When In0.75Ga0.25P (P63mc) is measured, the band gap is 1.6 eV (nanostructure, 10 K, photoluminescence assigned to band-to-band emission).
Q: What does HSE06@PBE give for GaIn<sub>3</sub>P<sub>4</sub> (space group P-4m2, #115) (-0.8% biaxial strain in the (001) plane)?
A: The computed lowest direct band-gap energy E<sub>dir</sub> is 1.325 eV.

Task: estimate the PBE0@PBE result for AlAsO4 (space group P3221).
Answer: computed lowest direct band-gap energy E<sub>dir</sub> 6.846 eV

Experimentally, MgGeO3 (Pbca) has an optical gap of 5.68 eV (polycrystal, 295 K, diffuse reflectance).
Q: What does PBE+D3 give for perovskite MgGeO3 (space group Pnma)?
A: The computed lowest direct band-gap energy E<sub>dir</sub> is 2.537 eV.

Q: What does HSE06@PBE give for ZrHfSnSrO<sub>6</sub> (space group R3m, #160)?
A: The computed lowest direct band-gap energy E<sub>dir</sub> is 4.851 eV.

In the lab, AlN (P63mc) shows a band gap of 6.28 eV.
Q: What does GLLB-SC give for 2H-aluminum nitride?
A: The computed lowest direct band-gap energy E<sub>dir</sub> is 6.450 eV.

Q: What does PBE0@PBE give for Hf<sub>2</sub>MgO<sub>5</sub> (space group Cmcm, #63) (-1.6% uniaxial strain along [010])?
A: The computed lowest direct band-gap energy E<sub>dir</sub> is 7.429 eV.

Task: estimate the r²SCAN+D3(BJ) result for MoSTe (space group R3m, #160) (-2.4% biaxial strain in the (0001) plane, other dimensions held).
Answer: computed lowest direct band-gap energy E<sub>dir</sub> 1.383 eV

Q: What does PBE0@PBE give for vacancy-ordered double perovskite cesium zirconium iodide (-1.6% biaxial strain in the (001) plane)?
A: The computed lowest direct band-gap energy E<sub>dir</sub> is 3.544 eV.

Q: What does DFT (r2SCAN) give for Ru<sub>4</sub>Ge<sub>3</sub>Si (space group R3, #146) (-1% biaxial strain in the (0001) plane)?
A: The computed lowest direct band-gap energy E<sub>dir</sub> is 0.307 eV.

In the lab, Al0.5In0.5N (alloy, wurtzite, P63mc) shows an optical gap of 2.56 eV (film, sputtered on sapphire, degenerate n-type 10^20-10^21 cm-3, Burstein-Moss shifted).
Task: estimate the hybrid DFT (HSE06) result for AlInN2 (space group P4/nmm) (on the lattice of ScInN2).
Answer: computed lowest direct band-gap energy E<sub>dir</sub> 1.401 eV

Task: estimate the DFT-PBE result for AlGaInP<sub>3</sub> (space group Cm, #8) (+1.5% biaxial strain in the (100) plane).
Answer: computed lowest direct band-gap energy E<sub>dir</sub> 1.303 eV

Q: What does DFT-PBEsol give for PbZn<sub>2</sub>GeO<sub>6</sub> (space group R3, #146) (on the lattice of Zn2SnGeO6)?
A: The computed lowest direct band-gap energy E<sub>dir</sub> is 0.563 eV.